Simulation summary

We ran r²SCAN on La2SbF2Cl in P4mm (in the unit cell of La2AsF2Cl) and found that its elastic constant C33 is 125.6 GPa and its elastic constant C44 is 32.44 GPa. We ran GGA-PBEsol on In2AlP3 in I-4m2 and found that its elastic constant C33 is 102.0 GPa, its elastic constant C44 is 47.25 GPa, its Poisson's ratio (Hill average) is 0.288, its Vickers hardness (empirical estimate) is 5.438 GPa, its longitudinal speed of sound in a polycrystal is 5.436 km/s and its transverse speed of sound in a polycrystal is 2.964 km/s. Measurements on MgSiN2 (Pna21) find a Poisson's ratio of 0.237 (ceramic), a longitudinal speed of sound of 10.33 km/s (polycrystal), a transverse speed of sound of 5.99 km/s (polycrystal) and a Debye temperature of 900 K (polycrystal, from elastic constants). When MgSiN2 (magnesium silicon nitride) in R3m is calculated with GGA-PBEsol, the elastic constant C33 is 353.8 GPa, the elastic constant C44 is 55.76 GPa, the Poisson's ratio (Hill average) is 0.282, the longitudinal speed of sound in a polycrystal is 9.334 km/s, the transverse speed of sound in a polycrystal is 5.146 km/s and the elastic Debye temperature is 771.2 K. We ran LDA on CdHgS2 in P-4m2 and found that its elastic constant C33 is 79.64 GPa, its elastic constant C44 is 26.00 GPa, its Poisson's ratio (Hill average) is 0.382, its longitudinal speed of sound in a polycrystal is 3.751 km/s, its transverse speed of sound in a polycrystal is 1.637 km/s and its elastic Debye temperature is 190.2 K. When Ba2TiRuO6 in P4/mmm is calculated with LDA, the elastic constant C33 is 384.4 GPa, the elastic constant C44 is 117.0 GPa, the Poisson's ratio (Hill average) is 0.257, the longitudinal speed of sound in a polycrystal is 7.123 km/s, the transverse speed of sound in a polycrystal is 4.074 km/s and the elastic Debye temperature is 586.9 K. We ran GGA-PBEsol on ScAuO2 in R-3m (P = 10 GPa) and found that its elastic constant C33 is 469.1 GPa, its elastic constant C44 is 10.10 GPa and its Poisson's ratio (Hill average) is 0.407. We ran rVV10 on PbAs2Se2Te2 in R-3m and found that its elastic constant C33 is 47.23 GPa, its elastic constant C44 is 26.85 GPa and its Poisson's ratio (Hill average) is 0.252. We ran GGA-PBEsol on CuAgCl2 in P-4m2 and found that its elastic constant C33 is 67.10 GPa and its elastic constant C44 is 4.52 GPa. In the lab, NbN (hexagonal epsilon-NbN, P63/mmc) shows a Poisson's ratio of 0.272 (ceramic, 300 K, ultrasonic interferometry), a longitudinal speed of sound of 8.77 km/s (ceramic, 300 K, ultrasonic interferometry), a transverse speed of sound of 4.91 km/s (ceramic, 300 K, ultrasonic interferometry) and a Debye temperature of 738 K (ceramic, 300 K, from elastic constants, ultrasonic interferometry). When NbN in I41md is calculated with GGA-PBE, the elastic constant C33 is 610.4 GPa, the elastic constant C44 is 211.0 GPa, the Poisson's ratio (Hill average) is 0.203, the longitudinal speed of sound in a polycrystal is 8.772 km/s, the transverse speed of sound in a polycrystal is 5.357 km/s and the elastic Debye temperature is 793.3 K. We ran GGA-PBEsol on HgMgSe2 in P3m1 and found that its elastic constant C33 is 73.75 GPa, its elastic constant C44 is 11.42 GPa, its Poisson's ratio (Hill average) is 0.373, its longitudinal speed of sound in a polycrystal is 3.406 km/s, its transverse speed of sound in a polycrystal is 1.533 km/s and its elastic Debye temperature is 170.5 K. When Pb6S5Se in P-3m1 is calculated with r²SCAN, the elastic constant C33 is 83.91 GPa, the elastic constant C44 is 46.66 GPa, the Poisson's ratio (Hill average) is 0.265, the longitudinal speed of sound in a polycrystal is 3.622 km/s, the transverse speed of sound in a polycrystal is 2.048 km/s and the elastic Debye temperature is 225.8 K. When PbSi3Ge4 in P-4m2 is calculated with GFN1-xTB (tight binding), the elastic constant C33 is 97.84 GPa and the elastic constant C44 is 34.25 GPa. When BaBi2Pb in P4/mmm is calculated with BLYP, the elastic constant C33 is 46.67 GPa, the elastic constant C44 is 13.97 GPa, the Poisson's ratio (Hill average) is 0.372, the longitudinal speed of sound in a polycrystal is 2.218 km/s, the transverse speed of sound in a polycrystal is 1.003 km/s and the elastic Debye temperature is 99.78 K. In the lab, Se (P3121) shows a C33 of 76.1 GPa (trigonal, single crystal, 298 K) and a C44 of 14.9 GPa (hexagonal, single crystal, 300 K). When Se (selenium) in P3121 is calculated with PBE+D3(BJ), the elastic constant C33 is 98.71 GPa and the elastic constant C44 is 37.21 GPa. We ran GGA-PBEsol on Cd2SnSe3 in P-3m1 and found that its elastic constant C33 is 96.70 GPa, its elastic constant C44 is 39.70 GPa, its Poisson's ratio (Hill average) is 0.303, its longitudinal speed of sound in a polycrystal is 4.042 km/s, its transverse speed of sound in a polycrystal is 2.147 km/s and its elastic Debye temperature is 247.4 K. When GaN (P63mc) is measured, the Poisson's ratio is 0.183 (298 K). When GaN (gallium(III) nitride) in P-6m2 is calculated with r2SCAN+rVV10, the elastic constant C33 is 36.56 GPa, the elastic constant C44 is 19.69 GPa and the Poisson's ratio (Hill average) is 0.292. We ran rSCAN on YAlN2 in P4/mmm and found that its elastic constant C33 is 367.3 GPa and its elastic constant C44 is 161.2 GPa. We ran GGA-PBEsol on Al2AsSb in P3m1 and found that its elastic constant C33 is 126.5 GPa and its elastic constant C44 is 25.69 GPa. Experiment gives CdTe (F-43m) a longitudinal speed of sound of 3.08 km/s. Experiment gives CdTe (sphalerite, F-43m) a Debye temperature of 158 K (best fit to thermal property data). Experiment gives CdTe (zincblende, F-43m) a Poisson's ratio of 0.41 and a transverse speed of sound of 1.7 km/s (300 K). When wurtzite CdTe in P63mc is calculated with revPBE, the elastic constant C33 is 58.18 GPa, the elastic constant C44 is 11.16 GPa, the Poisson's ratio (Hill average) is 0.319, the longitudinal speed of sound in a polycrystal is 3.030 km/s, the transverse speed of sound in a polycrystal is 1.562 km/s and the elastic Debye temperature is 156.1 K. When SrZrO2Se in P4/mmm is calculated with GGA-PBEsol, the elastic constant C33 is 165.1 GPa, the elastic constant C44 is 31.36 GPa, the Poisson's ratio (Hill average) is 0.262, the longitudinal speed of sound in a polycrystal is 6.078 km/s, the transverse speed of sound in a polycrystal is 3.454 km/s and the elastic Debye temperature is 431.8 K. We ran LDA on CuBrI in P-4m2 and found that its elastic constant C33 is 35.78 GPa and its elastic constant C44 is 12.95 GPa. When PbSi5N8 in R-3m is calculated with GGA-PBE, the elastic constant C33 is 460.1 GPa and the elastic constant C44 is 172.5 GPa. When Ge2Si in P3m1 is calculated with GGA-PBE, the elastic constant C33 is 155.8 GPa, the elastic constant C44 is 48.05 GPa, the Poisson's ratio (Hill average) is 0.195, the Vickers hardness (empirical estimate) is 8.024 GPa, the longitudinal speed of sound in a polycrystal is 5.736 km/s and the transverse speed of sound in a polycrystal is 3.532 km/s. When HgBe3S3Se in P3m1 is calculated with GGA-PBE, the elastic constant C33 is 182.4 GPa, the elastic constant C44 is 21.04 GPa, the Poisson's ratio (Hill average) is 0.303, the longitudinal speed of sound in a polycrystal is 4.966 km/s, the transverse speed of sound in a polycrystal is 2.640 km/s and the elastic Debye temperature is 336.8 K.